At the DFT (r2SCAN) level, kyanite (Al2SiO5) in P-1 (+1.5% uniaxial strain along [001]) shows a calculated smallest direct gap of 6.654 eV. In the lab, unstrained Al2SiO5 (kyanite, P-1) shows a band gap of 9.4 eV (300 K, normal-incidence specular reflectance).
According to PBE0@PBE, GeSi3 in P3m1 (-1.6% uniaxial strain along [0001]) has a calculated smallest direct gap of 1.681 eV.
At the DFT-PBEsol level, NaYSi2O6 in P4/mmm (at 4 GPa) shows a calculated smallest direct gap of 5.275 eV.
According to GW (G₀W₀@PBE), CsPbCl2Br perovskite in P4/mmm has a calculated smallest direct gap of 3.034 eV. Experiment gives CsPbCl2Br (alloy, Pnma) a band gap of 2.88 eV.